{"compound": "B1 lead(II) telluride", "system": "under 2 GPa pressure", "method": "PET-OMAD-S (machine-learned potential)", "speed of sound (longitudinal, polycrystalline) [km s⁻¹]": 3.053, "speed of sound (shear waves, polycrystal) [km s⁻¹]": 1.566, "Debye characteristic temperature from elastic data [K]": 164.4, "lab value": "PbTe (Fm-3m) at ambient pressure: Debye temperature = 130 K (calorimetric); PbTe (NaCl type, Fm-3m) at ambient pressure: transverse speed of sound = 1600 m/s; PbTe (rock-salt, Fm-3m) at ambient pressure: longitudinal speed of sound = 2910 m/s (ultrasonic)"}
{"compound": "BeTe", "space_group": "F-43m", "system": "+0.8% biaxial strain in the (001) plane", "method": "GGA-PBEsol", "speed of sound (longitudinal, polycrystalline) [km s⁻¹]": 4.712, "speed of sound (shear waves, polycrystal) [km s⁻¹]": 2.828, "Debye characteristic temperature from elastic data [K]": 331.2}
{"compound": "C15 LaPt2", "space_group": "Fd-3m", "method": "PET-MAD-S 1.6 (machine-learned potential)", "speed of sound (longitudinal, polycrystalline) [km s⁻¹]": 3.514, "speed of sound (shear waves, polycrystal) [km s⁻¹]": 1.639, "Debye characteristic temperature from elastic data [K]": 202.3, "lab value": "Debye temperature = 236 K"}
{"compound": "B2 CaCd", "space_group": "Pm-3m", "method": "PET-MAD-S 1.6 (machine-learned potential)", "speed of sound (longitudinal, polycrystalline) [km s⁻¹]": 3.671, "speed of sound (shear waves, polycrystal) [km s⁻¹]": 2.095, "Debye characteristic temperature from elastic data [K]": 229.2}
{"compound": "HfGeO4 (hafnium germanate)", "space_group": "I41md", "method": "GGA-PBEsol", "speed of sound (longitudinal, polycrystalline) [km s⁻¹]": 6.678, "speed of sound (shear waves, polycrystal) [km s⁻¹]": 3.596, "Debye characteristic temperature from elastic data [K]": 538.2}
{"compound": "InAs (indium(III) arsenide)", "method": "GGA-PBEsol", "speed of sound (longitudinal, polycrystalline) [km s⁻¹]": 4.026, "speed of sound (shear waves, polycrystal) [km s⁻¹]": 2.154, "Debye characteristic temperature from elastic data [K]": 235.1, "lab value": "longitudinal speed of sound = 4.35 km/s, transverse speed of sound = 2.35 km/s, Debye temperature = 251 K (cubic)"}
{"compound": "cubic Laves phase ZrW2", "method": "PET-OMAD-S (machine-learned potential)", "speed of sound (longitudinal, polycrystalline) [km s⁻¹]": 4.674, "speed of sound (shear waves, polycrystal) [km s⁻¹]": 2.278, "Debye characteristic temperature from elastic data [K]": 289.9}
{"compound": "rock-salt indium(III) nitride", "space_group": "Fm-3m", "method": "GGA-PBEsol", "speed of sound (longitudinal, polycrystalline) [km s⁻¹]": 6.123, "speed of sound (shear waves, polycrystal) [km s⁻¹]": 3.510, "Debye characteristic temperature from elastic data [K]": 499.3, "lab value": "InN (P63mc): Debye temperature = 660 K (calorimetric, fit over narrow temperature range, heat capacity Debye fit)"}
{"compound": "Nb (niobium metal)", "method": "PET-OMAD-S (machine-learned potential)", "speed of sound (longitudinal, polycrystalline) [km s⁻¹]": 4.486, "speed of sound (shear waves, polycrystal) [km s⁻¹]": 1.589, "Debye characteristic temperature from elastic data [K]": 206.8, "lab value": "longitudinal speed of sound = 4.92 km/s (polycrystal, 293 K), transverse speed of sound = 2.1 km/s (polycrystal, 293 K), Debye temperature = 275 K (compiled low-temperature limit)"}
{"compound": "half-Heusler LiMgP", "method": "PET-OMAD-S (machine-learned potential)", "speed of sound (longitudinal, polycrystalline) [km s⁻¹]": 7.416, "speed of sound (shear waves, polycrystal) [km s⁻¹]": 4.591, "Debye characteristic temperature from elastic data [K]": 578.1}
{"compound": "rock-salt lead(II) selenide", "system": "under 2 GPa pressure", "method": "PET-OMAD-S (machine-learned potential)", "speed of sound (longitudinal, polycrystalline) [km s⁻¹]": 3.171, "speed of sound (shear waves, polycrystal) [km s⁻¹]": 1.629, "Debye characteristic temperature from elastic data [K]": 180.2, "lab value": "PbSe (NaCl type, Fm-3m) at ambient pressure: longitudinal speed of sound = 3220 m/s, transverse speed of sound = 1760 m/s; PbSe (cubic, Fm-3m) at ambient pressure: Debye temperature = 138 K (single crystal)"}
{"compound": "alpha-germanium monotelluride", "system": "biaxial ε_∥ = +1%, (11-20) plane", "method": "GGA-PBEsol", "speed of sound (longitudinal, polycrystalline) [km s⁻¹]": 3.604, "speed of sound (shear waves, polycrystal) [km s⁻¹]": 2.220, "Debye characteristic temperature from elastic data [K]": 244.4, "lab value": "unstrained GeTe (R3m): longitudinal speed of sound = 3.3 km/s (polycrystal, resonant ultrasound spectroscopy), transverse speed of sound = 1.8 km/s (polycrystal, resonant ultrasound spectroscopy), Debye temperature = 166 K (calorimetric, from liquid-helium-range heat capacity)"}
{"compound": "Rh (metallic rhodium)", "system": "under 5 GPa pressure", "method": "PET-OMAD-S (machine-learned potential)", "speed of sound (longitudinal, polycrystalline) [km s⁻¹]": 6.617, "speed of sound (shear waves, polycrystal) [km s⁻¹]": 3.845, "Debye characteristic temperature from elastic data [K]": 537.0, "lab value": "Rh (Fm-3m) at ambient pressure: transverse speed of sound = 3470 m/s, or 3.47 km/s, Debye temperature = 480 K (0 K); Rh (fcc, Fm-3m) at ambient pressure: longitudinal speed of sound = 6190 m/s (293 K)"}
{"compound": "Ca4Te3S", "space_group": "Pm-3m", "method": "GGA-PBEsol", "speed of sound (longitudinal, polycrystalline) [km s⁻¹]": 4.447, "speed of sound (shear waves, polycrystal) [km s⁻¹]": 2.609, "Debye characteristic temperature from elastic data [K]": 279.5}
{"compound": "rock-salt lanthanum monosulphide", "method": "PET-OMAD-S (machine-learned potential)", "speed of sound (longitudinal, polycrystalline) [km s⁻¹]": 4.948, "speed of sound (shear waves, polycrystal) [km s⁻¹]": 2.260, "Debye characteristic temperature from elastic data [K]": 260.4, "lab value": "Debye temperature = 276 K (NaCl type, calorimetric, from specific heat at helium temperatures)"}
{"compound": "ordered SrTe0.25Se0.75", "space_group": "Pm-3m", "method": "GGA-PBEsol", "speed of sound (longitudinal, polycrystalline) [km s⁻¹]": 4.070, "speed of sound (shear waves, polycrystal) [km s⁻¹]": 2.386, "Debye characteristic temperature from elastic data [K]": 249.2}